At the DFT-PBEsol level, C$_2$SiTi [#186] (on the lattice of HfSiC2) shows an electron effective mass m* of 0.46 m_e.
According to DFT-PBEsol, wurtzite InN [P63mc] (remark: doubtful) has a G$_{VRH}$ of 52.95 GPa, a Young's modulus (Voigt–Reuss–Hill average) of 140.6 GPa, an elastic constant C$_{11}$ of 213.5 GPa, an elastic constant C$_{12}$ of 109.2 GPa, an elastic constant C$_{13}$ of 89.36 GPa and an elastic constant C$_{33}$ of 223.5 GPa. In experiments on InN (P63mc), the C12 is 104 GPa (wurtzite, 300 K). In experiments on InN (P63mc), the C11 is 225 GPa (film, grazing-incidence inelastic x-ray scattering), the C13 is 108 GPa (film, grazing-incidence inelastic x-ray scattering) and the C33 is 265 GPa (film, grazing-incidence inelastic x-ray scattering).
According to DFT-PBE, Ba$_6$O$_{10}$SiTi [#121] (remark: doubtful) has a hole eff. mass (directional harmonic avg.) of 1.145 m_e.
According to SCAN, In$_3$PSb$_2$ [#63] (remark: doubtful: it includes the strain energy of another functional's geometry) has a ΔE vs. I4/mmm order of -19.00 meV per atom.
At the MACE-MPA-0 (machine-learned potential) level, NbO$_6$ScSr$_2$ [#123] shows an E$_{form}$ of -3.2 eV/atom.
At the WC level, CaMg2Bi2 [P-3m1] (-4.5% uniaxial strain along [11-20]) shows a total energy per atom referenced to zero strain of 11.72 meV per atom and a uniaxial stress (+ tensile, − compressive) of -2.765 GPa.
At the GLLB-SC level, BaO$_3$Ti [#221] (on the lattice of BaZrO3) (remark: doubtful) shows an electron effective mass m* of 0.96 m_e. In the lab, BaO3Ti (P4mm) shows an electron mass of 6.5 m_e (n-type).
At the DFT-r2SCAN level, Hg2NF [R3m] shows an electronic density of states near the Fermi level (within about 0.2 eV) of 0.265 states/eV per atom and a Fermi velocity averaged over the Fermi surface of 2.758 10⁵ m/s.
At the DFT-PBEsol level, Ge$_3$N$_8$Si$_3$ [#159] (+2% biaxial strain in the (0001) plane) shows a hole eff. mass (directional harmonic avg.) of 1.301 m_e, a total energy per atom referenced to zero strain of 11.28 meV per atom and a mean biaxial stress (tension positive) of 7.974 GPa.
At the PET-OMat-S (machine-learned potential) level, MoO$_6$Ta$_3$ [#146] shows a volume per atom of 12 Å³/atom.
According to PBE+D3(BJ), MoSe$_2$Te$_2$W [#156] (-2.4% uniaxial strain along [1-100]) has a calculated smallest valence-to-conduction band gap at the same k-point of 1.268 eV.
According to DFT-PBE, InN$_4$Sc$_2$Y [#99] has a bulk elastic modulus of 167 GPa.